Computed values

Compound, Symmetry, Case, Functional, Calculated energy band gap [eV], observed
InN4Sc3, Pm-3m, -, HSEsol, 1.45, -
HfO6SnSr2, P4/mmm, -, DFT-PBE, 3.96, -
KPZn, P63/mmc, -1% equibiaxial strain in (0001), GW (G0W0 from PBEsol), 1.45, -
M'-YTaO4, P2/c, -, HSE06@PBE, 5.97, "band gap 5.1 eV (powder, absorption edge and luminescence excitation)"
AlCoCuTi, Pmmm, -, revPBE, 0.00, -
Co2PtCu4, R3m, -3.6% biaxial strain in the (0001) plane, LDA (VWN), 0.00, -
As4Ga3In, P-4m2, -, GW (G0W0 from PBE), 0.85, "In0.25Ga0.75As (alloy, F-43m): band gap 1.18 eV (film, strained on GaAs, optical measurement)"
FePd3, P4/mmm, using the FeCo3 cell parameters, vdW-DF2, 0.00, "unstrained FePd3 (Pm-3m): band gap 0 eV (a metal, no gap)"